First-principles data

Compound & Symmetry & System & Method & Remark & Result & lab value \\
\hline
Ca2Al3InO8 & Pm & - & hybrid DFT (HSE06) & - & polycrystalline transverse sound velocity 4.225 km/s; elastic Debye temperature θ$_{D}$ 626.1 K & - \\
SiO2 & P6322 & +2.25% shear strain between [11-20] and [1-100] & Vashishta (force field) & - & total energy per atom referenced to zero strain -0.863 meV/atom; shear stress 0.750 GPa & - \\
Rb$_{2}$ThAu$_{2}$S$_{4}$ & C2/m & - & DFT (PBEsol) & - & mean atomic volume 25.3 Å^3/atom & - \\
NbVB$_{2}$ & Pmc2$_{1}$ & - & PET-OMat-S (machine-learned potential) & - & mean atomic volume 10.4 Å^3/atom & - \\
Cs$_{2}$BaZn$_{2}$Se$_{3}$S & Cm & - & DFT (r2SCAN) & - & lowest zone-centre optic mode frequency (negative when imaginary) 39.51 1/cm & - \\
Co$_{4}$Ga$_{3}$Ge & P4/mmm & +1% uniaxial strain parallel to [110] & DFT (r2SCAN) & without LO-TO splitting & highest optical phonon frequency at Γ 250 1/cm & - \\
CaHOAt & C2/m & - & HSE03 & - & m$_{e}$* 0.26 mₑ & - \\
CsLiPdF$_{6}$ & P312 & - & PBEsol+U & - & mean atomic volume 17.3 Å^3/atom & - \\
Al$_{4}$AsSb$_{3}$ & Pmm2 & - & DFT (PBEsol) & without LO-TO splitting & highest optical phonon frequency at Γ 347 1/cm & - \\
AgCu$_{5}$Sn$_{2}$ & Amm2 & - & DFT (PBEsol) & - & mean atomic volume 14.6 Å^3/atom & - \\
Cu2SiS3 & Cmc21 & +2.25% biaxial strain in the (010) plane & r²SCAN+D3(BJ) & - & ε$_{∞}$ (isotropic average) 7.917; long-wavelength index of refraction (isotropic average) 2.814 & - \\
Pb5SnTe6 & C2/m & +1.5% biaxial strain in the (100) plane & DFT (r2SCAN) & - & mean atomic volume 35.0 Å^3/atom & - \\
NbIrCo & P6$_{3}$/mmc & - & DFT (PBEsol) & - & lowest zone-centre optic mode frequency (negative when imaginary) 109.0 1/cm & - \\
Ni$_{4}$HgSb & C2/m & - & r²SCAN+rVV10 & - & mean atomic volume 13.5 Å^3/atom & - \\
FrScTe$_{2}$ & P6$_{3}$/mmc & - & hybrid DFT (HSE06) & - & computed smallest direct gap 1.961 eV & - \\
Pd$_{2}$Tl$_{3}$ & P$\bar{3}$m1 & - & rMS-RPBEl & - & computed band gap E$_{g}$ 0.00 eV & - \\
KNaAg$_{2}$Te$_{2}$ & P$\bar{3}$m1 & - & DFT (r2SCAN) & - & m$_{e}$* 0.11 mₑ & - \\
MgRuPd2 & P4/mmm & - & PET-OMat-S (machine-learned potential) & - & E$_{form}$ -0.06 eV/atom & - \\
Ca$_{3}$Tl$_{3}$SeS$_{2}$Cl$_{3}$ & Cm & +1% uniaxial strain parallel to [100] & r²SCAN+rVV10 & - & total energy per atom referenced to zero strain 0.375 meV/atom; σ (uniaxial, tension positive) 0.431 GPa & - \\
CaVZnF$_{6}$ & P312 & with the lattice vectors of SrVZnF$_{6}$ & TASK & - & net magnetization 0.33 Bohr magnetons per atom & - \\
ZrS$_{3}$ (zirconium trisulfide) & P2$_{1}$/m & - & HSE06+D3 & - & a 5.124 Å; b-axis length 3.620 Å; c 9.152 Å; theoretical density 3.692 g/cm³; average nearest-neighbor distance ⟨d$_{NN}$⟩ 2.321 Å; cell angle beta (conventional cell) 96.74 degrees & a = 5.12, b = 3.62, c = 8.98 Å (powder X-ray diffraction, on the paper's own axes), density = 3.82 g/cm³ \\
Zn$_{3}$Ga$_{2}$O$_{6}$ & R3m & - & DFT (r2SCAN) & - & m$_{e}$* 0.22 mₑ & - \\
MgZn$_{7}$S$_{7}$Se & P3m1 & - & rMS-RPBEl & - & computed smallest direct gap 2.257 eV & - \\
CrRh3 & Pm-3m & - & DFT (r2SCAN) & - & N(E) within ~0.2 eV of E$_{F}$ 1.008 states/eV per atom; avg. Fermi velocity v$_{F}$ 4.821 10⁵ m/s; spin polarisation near the Fermi level 22.72 %; maximum local spin moment 2.866 Bohr magnetons & - \\
InScB2Sb4 & I-42m & - & revTPSS & - & E$_{form}$ 0.25 eV/atom & - \\
Sr$_{3}$CaSiGeO$_{8}$ & C2 & - & r²SCAN+D3(BJ) & - & m$_{e}$* 0.43 mₑ & - \\
HfNb & Cmmm & - & LDA (VWN) & - & N(E) within ~0.2 eV of E$_{F}$ 1.612 states/eV per atom; avg. Fermi velocity v$_{F}$ 4.290 10⁵ m/s & - \\
Ta$_{2}$WNb$_{3}$ & Amm2 & - & hybrid DFT (HSE06) & - & computed band gap E$_{g}$ 0.00 eV & - \\
Ta$_{2}$MoCB$_{2}$ & Pm & - & PBEsol+DMFT & - & largest long-lived d-shell local moment in the paramagnetic state 0.000 Bohr magnetons; instantaneous d-shell moment (maximum over sites) 1.721 Bohr magnetons; quasiparticle mass renormalisation 1.029 & - \\
InAl3P2Sb2 & Cm & -1% biaxial strain in the (001) plane & DFT (r2SCAN) & - & total energy per atom referenced to zero strain 1.931 meV/atom; mean biaxial stress (tension positive) -1.209 GPa & - \\
LaFe2 & Fd-3m & - & MACE-MPA-0 (machine-learned potential) & - & mean atomic volume 17.3 Å^3/atom & - \\
BaHfBi$_{2}$ & R$\bar{3}$m & -2% biaxial strain parallel to (0001) & DFT (r2SCAN) & - & lowest zone-centre optic mode frequency (negative when imaginary) 72.32 1/cm & - \\